Simulation summary

Calculations on MnAl2SnN4 in I-4 with HSE06 yield a calculated band gap of 2.1 eV. Calculations on the (230) surface of BeGa2GeN4 in Pmn21 with r2SCAN yield a surface energy of 1.9 J/m2. With r2SCAN, we obtain for hexagonal Hf4C3As in P63/mmc a formation energy of -1.1 eV/atom. Calculations on a (001)-oriented monoclinic AgCO2 surface in P21/c with band alignment in G0W0 (on r²SCAN's bands) (remark: the crystal distorts in a learned potential) yield an ionisation energy by G0W0 of 7.24 eV and an electron affinity by G0W0 at the most stable face of 2.84 eV. Calculations on tetragonal BaO2 in I4/mmm with r²SCAN+rVV10 yield a shear modulus of 42 GPa and a Young's modulus of 107 GPa. Calculations on orthorhombic Ba3TaF11 (barium tantalum fluoride) in Cmc21 with r²SCAN+rVV10 yield a volume of 15 Å³/atom. With r2SCAN, we obtain for LaPtIn2 in Cmcm a bulk modulus of 85 GPa. With r2SCAN, we obtain for tetragonal BaYGe (barium yttrium germanide) in P4/nmm a volume of 33 Å³/atom. With HSE06 with spin-orbit coupling where it matters, at 300 K, we obtain for tetragonal MgGa2Te4 (magnesium gallium telluride) in I-4 a density-of-states mass of the holes in HSE06 of 1.13 mₑ. Calculations on orthorhombic Ti2AlGeSi2 in Amm2 with r2SCAN yield a density of 4.66 g/cm³, an energy above competing phases of 10 meV/atom, a cohesive energy of 4.89 eV/atom and a states at Fermi level of 0.33 per eV per atom. Calculations on tetragonal MgHfN2 (magnesium hafnium nitride) in I41/amd with r2SCAN yield a mean surface energy of the equilibrium shape of 1.47 J/m², a share of the equilibrium shape on its main form of face of 39 %, a flatness of the equilibrium shape of 1, an elongation of the equilibrium shape of 1, a sphericity of the equilibrium shape of 0.84 and a formation energy of a 5 nm particle of -1.557 eV per atom. With HSE06, we obtain for orthorhombic Ga2AlN3 (gallium aluminum nitride) in Imm2 a calculated band gap of 3.8 eV. Experiment gives Ga2AlN3 (alloy, P63mc) a band gap of 4.09 eV (film, photoluminescence peak). With r²SCAN+rVV10, we obtain for monoclinic AsO2 in P21 a bulk modulus of 26 GPa. Calculations on MgGa2SiP4 in I-4 with the Wannier-Mott model (on r²SCAN's masses and permittivity) (remark: by the Wannier-Mott model) yield a calculated binding energy of the exciton that the optical gap counts of 0.03 eV. With r2SCAN, we obtain for Hf12PbGe4C6Bi in P-6 a volume of 17 Å³/atom. Calculations on tetragonal La2TbAu2As4 (lanthanum terbium gold arsenide) in P4/nmm with r2SCAN yield a volume of 24 Å³/atom.